DFT-PBEsol predicts that Hf2Ti2CN2 (Imm2) has an atomic volume of 12.1 A^3/atom. As measured, Co (Fm-3m) has a volume of 11.17 Å³/atom (diffraction). PET-OMat-S (machine-learned potential) gives cobalt (R-3m) an atomic volume of 10.8 A^3/atom. Stillinger-Weber (force field) gives Cd7S6Se (R3m) an atomic volume of 25.2 A^3/atom. MACE-MPA-0+D3(BJ) (machine-learned potential) gives Cs2SnHgBr6 (R-3) (+1.2% equibiaxial strain in (0001)) an atomic volume of 37.4 A^3/atom. DFT-r2SCAN gives Cu2InGaSe2S2 (Fmm2) (-0.75% [010] uniaxial strain) an atomic volume of 21.4 A^3/atom. PET-MAD-S 1.6 (machine-learned potential) predicts that Zr3Ir2AgAl3 (P-62m) has an atomic volume of 17.6 A^3/atom. DFT-PBEsol gives Ca2PF (Pmmn) (+1% biaxial strain in the (001) plane) an atomic volume of 21.0 A^3/atom. DFT-PBEsol gives K4Na2PAs (P-6m2) an atomic volume of 30.7 A^3/atom. OFR2 predicts that RuIr2Si2 (P-3m1) has an atomic volume of 14.0 A^3/atom. In experiments on Li3PO4 (Pnma), the volume is 9.83 Å³/atom (diffraction). LAK gives lithium phosphate (P-43m) an atomic volume of 15.2 A^3/atom. SevenNet-l3i5+D3(BJ) (machine-learned potential) gives In4AlGaP2As4 (Cm) an atomic volume of 25.6 A^3/atom. r2SCAN-L gives Hf3SnO8 (P-43m) an atomic volume of 11.0 A^3/atom. DFT-PBEsol predicts that LiBa4AgC2O10 (I-42m) has an atomic volume of 14.1 A^3/atom. PET-MAD-S 1.6+D3(BJ) (machine-learned potential) predicts that Cu2SnBr6 (R-3) has an atomic volume of 27.2 A^3/atom. vdW-DF3-opt2 predicts that NaLiZrF6 (P312) has an atomic volume of 12.6 A^3/atom. PET-MAD-S 1.6 (machine-learned potential) gives CaAuAgSi2 (F222) an atomic volume of 18.9 A^3/atom.